Gd2S3-type O<sub>3</sub>Y<sub>2</sub> / r2SCAN meta-GGA / a-axis lattice constant 5.977 Å / unit-cell parameter b 3.316 Å / cell length c 12.93 Å / theoretical density 5.854 g/cc / average nearest-neighbour interatomic distance 2.266 Å / minimum distance from O to its nearest neighbors 2.226 Å [experimental value: O3Y2 (cubic, Ia-3): density = 5.03 g/cm³ (theoretical density)]
Ca<sub>4</sub>HgPb<sub>2</sub> (#166) / DFT-LDA / average volume per atom 29.4 Å3/atom
Mg<sub>7</sub>O<sub>8</sub>Sn (#166) / r2SCAN meta-GGA / CBM effective mass 0.63 m₀
HS<sub>2</sub>Sb (#160) / r²SCAN+D3(BJ) / formation energy per atom 0.40 eV atom⁻¹
MoReTe<sub>4</sub> (#187), external pressure of 4 GPa / r²SCAN+rVV10 / density of states N(E) averaged over approximately E<sub>F</sub> ± 0.2 eV 0.564 states/eV per atom
Mn4GaAl3 (Pmmm), no spin / DFT-LDA (remark: doubtful: it includes the strain energy of another functional's geometry) / energy relative to the FM-initialized state 103.3 meV per Mn atom
Cd<sub>3</sub>S<sub>2</sub>Se (#160) / r2SCAN meta-GGA / average volume per atom 26.5 Å3/atom
hcp Ni (#194), (10-10)-plane biaxial strain: -2% / DFT (PBEsol) / average volume per atom 10.2 Å3/atom [experimental value: unstrained Ni (Fm-3m): volume = 10.94 Å³/atom (diffraction)]
ordered In<sub>0.25</sub>Al<sub>0.75</sub>P (#38), (100)-plane biaxial strain: +1% / GFN1-xTB (tight binding) / energy relative to the unstrained structure 1.802 meV/atom / half-trace of the in-plane stress tensor (compression negative) 1.269 GPa
Al<sub>3</sub>Co<sub>2</sub>Pt (#123) / r2SCAN meta-GGA / a-axis lattice constant 2.801 Å / cell length c 9.406 Å / theoretical density 8.862 g/cc / average nearest-neighbour interatomic distance 2.490 Å
C14H12F12I2N2 (P-1), at 2 GPa / r²SCAN+D3(BJ) / frequency of the lowest Γ-point optical mode (negative values denote imaginary frequencies) 40.84 cm-1
InGa2Sc3N6 (Amm2), +2% biaxial strain in the (001) plane, other dimensions held / r2SCAN meta-GGA / CBM effective mass 0.10 m₀